Simulation summary

compound & space group & case & theory & volume [Å³ per atom] & observed \\
\hline
orthorhombic MoB & - & - & r2SCAN+rVV10 & 10.3 & MoB (I41/amd): volume = 10.23 Å³/atom (diffraction) \\
rhombohedral FeMnO$_3$ & R3c, #161 & at 3 gigapascals & DFT (PBE) & 9.8 & - \\
perovskite VYO$_3$ & Pnma, #62 & - & DFT (PBE) & 11.3 & volume = 11.14 Å³/atom (diffraction) \\
trigonal TaSiC$_2$ & P3m1, #156 & P3m1 atomic arrangement with 25% mixed pairs & DFT (PBE) & 12.4 & - \\
Sb4S3Te3 & C2/m & - & DFT-LDA & 27.9 & - \\
purple plague (AuAl2) & Fm-3m & +1.5% uniaxial strain along [001] & PET-OMat-S (machine-learned potential) & 18.5 & unstrained AuAl2 (Fm-3m): volume = 18.00 Å³/atom (diffraction) \\
rhombohedral TiMg$_2$SiO$_6$ & R3, #146 & +3% uniaxial deformation along [0001] & DFT (PBE) & 10.0 & - \\
trigonal WTaN$_2$ & P3m1, #156 & under biaxial strain of +3% in the (11$\bar{2}$0) plane & PET-OMat-S (machine-learned potential) & 12.8 & - \\